{"formula": "ZrTaC₂", "sg": "R3̄m, #166", "xc": "PBE", "length of lattice vector a [Å]": 3.236, "lattice parameter c [Å]": 15.94, "density [g/cm³]": 10.21, "average nearest-neighbour interatomic distance [Å]": 2.272, "smallest interatomic separation [Å]": 2.251}
{"formula": "rutile TiO2", "sg": "P42/mnm", "case": "(100) surface, 4.6 Å film", "xc": "revPBE", "ionization potential [eV]": 7.83, "measured": "TiO2 (P42/mnm): ionisation energy 7.36 eV (single crystal, (001) face, photoelectron spectroscopy)"}
{"formula": "Mg2Zn2SeTe3", "sg": "Pm", "case": "P substituting for Te (site 3 of 3), under +2% of biaxial strain in the (001) plane ({0001} on the underlying hexagonal axes), 1 in 12", "xc": "PBEsol", "length of lattice vector a [Å]": 7.400, "cell parameter along the b axis [Å]": 4.413, "lattice parameter c [Å]": 7.618, "⟨d⟩ from the doped site to its 4 NNs [Å]": 2.430, "relative change in volume per atom [%]": -1.393}
{"formula": "Si3C2Ge", "sg": "P3m1", "case": "(11-20) surface, 8.1 Å film", "xc": "PBEsol", "surface energy γ [J/m²]": 0.94}
{"formula": "Si2SeS3", "sg": "Cm", "xc": "PET-MAD-S 1.6+D3(BJ) (machine-learned potential)", "cell volume per atom [Å^3/atom]": 25.5}
{"formula": "AlNbN₂", "sg": "R3̄m, #166", "case": "neutral V_{Nb}, 28-atom cell", "xc": "revTPSS", "electronic DOS in a window of about ±0.4 eV centered on the Fermi energy [states/eV per atom]": 0.245}
{"formula": "Pb₂SSe", "sg": "R3̄m, #166", "xc": "PET-OMAD-S (machine-learned potential)", "formation energy from the elements [eV atom⁻¹]": -0.54}
{"formula": "FeMoSi2", "sg": "P21", "xc": "PBE", "remark": "doubtful: it includes the strain energy of another functional's geometry", "formation energy from the elements [eV atom⁻¹]": -0.31}
{"formula": "AlB₅N₆", "sg": "Cm, #8", "case": "neutral V_{N} (site 6 of 6), 36-atom cell", "xc": "r²SCAN", "total magnetic moment per cell [μB]": 1, "largest local spin magnetic moment μ_spin [μB]": 0.052}
{"formula": "B₂CS(112̄0) slab", "sg": "R3m, #160", "case": "7.2 Å film", "xc": "PBEsol", "theoretical lowest direct bandgap [eV]": 0.861}
{"formula": "InAl₂P₃", "sg": "P3m1, #156", "xc": "GFN1-xTB (tight binding)", "cell volume per atom [Å^3/atom]": 23.1}
{"formula": "AgNiIn(100) slab", "sg": "I4mm, #107", "case": "6.3 Å film", "xc": "PBEsol", "surface energy γ [J/m²]": 1.16}
{"formula": "Hf2ZrTiO8", "sg": "Pm", "xc": "RPBE", "theoretical max. energy gap near EF [eV]": 3.106, "theoretical HOMO-LUMO gap [eV]": 3.106}
{"formula": "Hf₂ZrSe₆", "sg": "P3̄m1, #164", "case": "P_{Se} (site 1 of 3), 1 in 24", "xc": "MACE-MPA-0+D3(BJ) (machine-learned potential)", "ΔE_sub [eV]": 1.72}
{"formula": "TlPb", "sg": "R3̄m, #166", "xc": "SevenNet-0 (machine-learned potential)", "cell volume per atom [Å^3/atom]": 32.0}
{"formula": "MnAl2O4", "sg": "I41/amd", "case": "Pb substituting for Al, 1 in 8", "xc": "PBE", "remark": "doubtful", "total magnetic moment per cell [μB]": 0.109, "largest local spin magnetic moment μ_spin [μB]": 3.889}